First-principles data

InSe, 2D slab by GGA-PBE -> hole eff. mass (directional harmonic avg.) 0.667 mₑ
ordered Ge1.5Si1.5N4 [P-6] by mBJ (remark: doubtful) -> hole eff. mass (directional harmonic avg.) 5.715 mₑ
BaCaZrTiO6 [F-43m] by r²SCAN (remark: doubtful) -> hole eff. mass (directional harmonic avg.) 1.254 mₑ
MoSeTe [P-6m2] by r²SCAN -> hole eff. mass (directional harmonic avg.) 0.986 mₑ
TiSiC2 [P63mc], -1.5% biaxial strain in the (0001) plane by GGA-PBE (remark: doubtful) -> hole eff. mass (directional harmonic avg.) 0.455 mₑ
Ge5SiP6 [Cm] by PBE+D3(BJ) (remark: doubtful: the gap is so narrow that the bands may be inverted) -> hole eff. mass (directional harmonic avg.) 0.252 mₑ
NiPS3 [C2/m], +1% biaxial strain in the (001) plane, other dimensions held by r²SCAN -> hole eff. mass (directional harmonic avg.) 1.048 mₑ, highest spin magnetic moment among all atomic sites 1.369 μ_B; vs lab value: unstrained NiPS3 (C2/m): ordered moment 1.05 μB (for Ni, by neutron diffraction)
WSSe, 2D slab by GGA-PBE -> hole eff. mass (directional harmonic avg.) 0.431 mₑ